Simulation summary

Calculations on zinc-blende InP [F-43m] (+1% biaxial strain in the (001) plane) with DFT-PBE yield a strain energy of 1.368 meV per atom and an average in-plane normal stress (+ tensile, − compressive) of 0.827 GPa.

With PBE+U, we obtain for ilmenite MnCoO₃ a calculated direct gap Eg,dir of 1.090 eV.

With PBE+D3, we obtain for Li₁₆Sb₂N₈O [R3̄] an average electron effective mass of 0.44 m0.

Calculations on a 2D sheet of niobium diselenide (+2.4% biaxial strain in its plane) with DFT-PBEsol yield a lowest Γ-point phonon frequency excluding acoustic modes (imaginary reported as negative) of 124.5 cm^-1.

Calculations on V₂TiHfO₈ [P2] (at 1.5 GPa) with DFT-r2SCAN yield an electronic DOS in a window of about ±0.4 eV centered on the Fermi energy of 0.260 states/eV per atom, a near-EF spin polarization of 99.93 % and a highest spin moment of any atom of 1.088 μB.

Calculations on NbTaZrN₃ [C2/c] (+1% uniaxial strain along [001]) with DFT (LDA) yield an electronic DOS in a window of about ±0.4 eV centered on the Fermi energy of 0.336 states/eV per atom, a strain energy of 1.234 meV per atom and a σ (uniaxial, tension positive) of 3.457 GPa.

Calculations on PbHgTe2 [R-3m] with PBE+SOC yield an electronic DOS in a window of about ±0.2 eV centered on the Fermi energy of 0.361 states/eV per atom and a Fermi-surface average of vF of 6.612 10⁵ m/s.

Calculations on beta-gallium(II) sulfide (started as P63/mmc) with HSE06@PBE yield a calculated VBM–CBM gap of 2.33 eV. Measurements on it find a band gap of 2.5 eV.

With DFT (LDA), we obtain for HfSSe [P-3m1] (P-3m1 order with 12% unlike pairs) (remark: doubtful: it includes the strain energy of another functional's geometry) a configurational energy relative to the ordered P3m1 structure containing 25% unlike pairs of -0.181 meV per atom.

With DFT-PBE, we obtain for periclase (magnesia) a volume of 9.6 Å^3/atom. Experiment gives it a volume of 9.34 Å³/atom (diffraction).

With GW (G0W0 from PBE), we obtain for 4H-ZnS [P63mc] (started as P63mc) a calculated VBM–CBM gap of 3.18 eV. As measured, it has a band gap of 3.85 eV (4H).

Calculations on Ti₂ZrPb₃O₉ [Pm] with DFT-PBE yield a volume of 14.4 Å^3/atom.